Calculated properties

1. tetragonal Na2RuClBr5 [I4mm, tetragonal]: r²SCAN largest atomic spin magnetic moment 1.432 Bohr magnetons
2. rhombohedral CaNi4O8 [R-3m, rhombohedral], -1% uniaxial strain along [0001]: HSE largest atomic spin magnetic moment 1.732 Bohr magnetons, strain energy 0.495 meV/atom, uniaxial stress (+ tensile, − compressive) -1.333 GPa
3. VWSe2Te2 [P-6m2]: TASK largest atomic spin magnetic moment 1.399 Bohr magnetons
4. tetragonal La2Cr2O3Se2 [I4/mmm, tetragonal], on the lattice of La2Cr2O3S2: HSE largest atomic spin magnetic moment 3.267 Bohr magnetons
5. rhombohedral NiSiO3 [R-3, rhombohedral], -2.25% uniaxial strain along [0001], other dimensions held: DD-RSH-CAM largest atomic spin magnetic moment 1.835 Bohr magnetons
6. CrSiTe3 [R-3], +2.4% uniaxial strain along [1-100], other dimensions held: r2SCAN+rVV10 largest atomic spin magnetic moment 3.340 Bohr magnetons [experiment: unstrained CrSiTe3 (layered rhombohedral, R-3): ordered moment 2.86 μB (single crystal, for Cr, 2 K, dc magnetization)]
7. rhombohedral Na2MnSnCl6 [R3, rhombohedral], on the lattice of Na2MnSnBr6: PBEsol+SOC largest atomic spin magnetic moment 4.442 Bohr magnetons, largest single-atom μ_orb (magnitude) 0.004 Bohr magnetons
8. trigonal RuCoPbO6 [P312, trigonal], at 6 GPa: HSE largest atomic spin magnetic moment 1.763 Bohr magnetons
9. rhombohedral MnCoF6 [R-3, rhombohedral]: revPBE0 (remark: not the ground state) largest atomic spin magnetic moment 2.962 Bohr magnetons
10. rhombohedral BaSrLaRuO6 [R3, rhombohedral]: LDA (remark: not the ground state) largest atomic spin magnetic moment 1.872 Bohr magnetons
11. trigonal NbReSSe3 [P3m1, trigonal]: r2SCAN+rVV10 largest atomic spin magnetic moment 0.666 Bohr magnetons
12. rhombohedral HgMn4S2Te3 [R3m, rhombohedral]: MS0 (remark: not the ground state) largest atomic spin magnetic moment 4.555 Bohr magnetons